Computed values

compound, symmetry, system, experimental value, method, remark, result
PtTe2, P-3m1, "(11-20) face, thickness t = 4.1 Å", -, PET-MAD-S 1.6 (machine-learned potential), -, surface energy σ 0.58 J m⁻²
Cd3S2Se, P3m1, "(11-20) face, thickness t = 8.5 Å", -, PBE, -, electron affinity (EA) 4.35 eV
Nb2W2S7Se, Pm, "point defect V_S^{0} (site 2 of 7), 24-atom supercell, referenced to the pure elements", -, PET-MAD-S 1.6 (machine-learned potential), doubtful: it includes the strain energy of another functional's geometry, formation energy E_f 3.57 eV
Sc2InN3, Immm, "(001) face, thickness t = 19.2 Å", -, PBEsol, -, ionization energy 3.74 eV
ordered In0.4Ga0.6P, R3m, "(11-20) face, thickness t = 7.9 Å", -, PBEsol, -, electron affinity (EA) 4.10 eV
ZrPtGe2, Pmn21, "(100) face, thickness t = 6.2 Å", -, PBE, -, surface energy σ 1.12 J m⁻²
ordered Cs0.5Li1.5S, P-3m1, "point defect P_S, substituted fraction x = 1/12", -, r²SCAN, doubtful, cell length a 5.889 Å; lattice parameter c 6.541 Å; ΔV/V (per-atom volumes) 1.593 %
WS2, P63/mmc, "ultrathin sheet, 2 monolayers", -, PBE+D3(BJ), -, cleaving energy 0.58 J m⁻²
CoNiGeSi, Pmc21, "(010) face, thickness t = 5.8 Å", -, RPBE, -, work function 4.14 eV
hexagonal La2O2S, -, "point defect H_i^{0}, 30-atom supercell", -, PBEsol, -, total spin moment per cell 1 Bohr magnetons
Nb2VSn, Ama2, "(010) face, thickness t = 3.7 Å", -, PBE, -, surface energy σ 1.93 J m⁻²
Ta5Si3, Fmmm, "point defect As_Si (9-fold site), substituted fraction x = 1/12", -, PET-MAD-S 1.6 (machine-learned potential), -, energy of substitution 0.71 eV
Sb4S3Te3, Cm, "sheet, 3 layers", -, MACE-MPA-0+D3(BJ) (machine-learned potential), -, cleaving energy 0.44 J m⁻²
GaP, R-3m, "Ge substituting for P, under +0.75% of biaxial strain in the (0001) plane, 1 in 14", -, SCAN, doubtful: it includes the strain energy of another functional's geometry, energy of substitution 1.31 eV
Au3Ag2, -, "(001)-cut slab, thickness ≈ 7 Å, indexed as {110} in the underlying cubic cell", -, PBEsol, -, work function 4.26 eV
MgSiO3, Pnma, -, volume 8.13 Å³/atom (diffraction), PBE, -, V/N 8.4 A^3/atom
KNa2SbS4, I-42m, "(001) face, thickness t = 11.7 Å", -, PBE, -, ionization energy 6.17 eV
4H-SiC, -, "(10-10) face, 5.3-Å-thick slab passivated with hydrogen", -, LDA, doubtful: it includes the strain energy of another functional's geometry, E_surf with the bulk solid and H2 molecules as reference states -0.153 J m⁻²
NiCuAl, P3m1, "(11-20) face, thickness t = 8.0 Å", -, PBEsol, -, average DOS within approximately ±0.2 eV of the Fermi level 0.620 states/eV per atom
cubic BaTiO3, -, -, volume 12.87 Å³/atom (diffraction), PET-OMAD-S (machine-learned potential), -, V/N 12.6 A^3/atom
Sc4C3N, Pm-3m, -, -, MACE-MPA-0 (machine-learned potential), -, V/N 12.6 A^3/atom
CuAu-I Al0.5Ga0.5As, -, -, -, PW91, -, Debye temperature derived from elastic moduli 350.9 K
NbMoTe4, P-6m2, "point defect Mo_i^{0}, 24-atom supercell", -, optB88-vdW, doubtful, average DOS within approximately ±0.4 eV of the Fermi level 0.354 states/eV per atom
InGa3Al2N6, P3m1, "point defect S_N (site 5 of 6), substituted fraction x = 1/18", -, r²SCAN+D3(BJ), doubtful, total spin moment per cell 0.118 Bohr magnetons; maximum atom-resolved spin moment 0.005 Bohr magnetons